compound  symmetry  system  experiment  functional  remark  formation energy from the elements [eV/atom]
monoclinic NiPt$_{3}$Ge$_{2}$Si$_{2}$  Pm, #6  -  -  AM05  doubtful: it includes the strain energy of another functional's geometry  -0.6
Cu3Au-type SnPt$_{3}$  -  -  formation enthalpy -200 kJ/mol (give or take 0.022, at 298 K, by direct calorimetry)  GGA-PBE  -  -0.4
SnH4  Cmcm  -  -  RPBE  doubtful: it includes the strain energy of another functional's geometry  0.3
rhombohedral MgSnO$_{3}$ (magnesium metastannate)  R-3, #148  ordered R-3 structure with 62% unlike-atom pairs  -  GGA-PBEsol  -  -2.1
Sc2HfNbAg4  Pmm2  -  -  DFT-LDA  -  0.0
SnCuO2  P4mm  -  -  MACE-MPA-0 (machine-learned potential)  doubtful: it includes the strain energy of another functional's geometry  -0.9
orthorhombic NbZrN$_{2}$  Imma, #74  -  -  GGA-PBEsol  -  -1.6
HfTiN2  C2/m  -  -  r²SCAN  -  -2.0
stishovite (silica)  P4$_{2}$/mnm, #136  -  formation enthalpy -874.4 kJ/mol (stishovite, 298 K)  r²SCAN+D3(BJ)  doubtful: it includes the strain energy of another functional's geometry  -2.9
trigonal Al$_{3}$N$_{2}$P  P3m1, #156  -  -  GGA-PBEsol  -  -0.9
WTaCAl  R3m  -  -  MACE-MPA-0 (machine-learned potential)  -  -0.2
tetragonal ZrAl$_{2}$MgO$_{6}$  P4/mmm, #123  -  -  SCAN  doubtful: it includes the strain energy of another functional's geometry  -3.0
cubic FeRu$_{2}$Si  Fm-3m, #225  -  -  MACE-MPA-0 (machine-learned potential)  -  -0.4
trigonal Hf$_{3}$S$_{4}$Se$_{2}$  P-3m1, #164  -  -  SevenNet-0+D3(BJ) (machine-learned potential)  -  -1.6
rhombohedral ordered Sc$_{0.5}$In$_{0.5}$N  R-3m, #166  -  -  PET-MAD-S 1.6 (machine-learned potential)  -  -1.1
rhombohedral MgPbSeTe  R3m, #160  -  -  GGA-PBE  -  -0.7
Na2CoPbO4  C2/m, No. 12  -  -  GGA-PBE  -  -1.1
Sb2InP3  P-6m2  -  -  WC  -  0.2
ZrSiGe2  R3m  -  -  GGA-PBEsol  doubtful: it includes the strain energy of another functional's geometry  0.3
SnCS4  C2/m  -  -  r²SCAN  doubtful: it includes the strain energy of another functional's geometry  0.1
InBP2  P-3m1  -  -  r²SCAN+rVV10  -  0.3
hexagonal WSSe  P-6m2, #187  ordered P-6m2 structure with 5% unlike-atom pairs  -  GGA-PBEsol  doubtful: it includes the strain energy of another functional's geometry  -0.7
tetragonal TiSnSr$_{3}$O$_{7}$  I4mm, #107  -  -  GGA-PBEsol  -  -2.8
tetragonal Zn$_{2}$TiGe  P4/mmm, #123  -  -  GGA-PBEsol  -  -0.3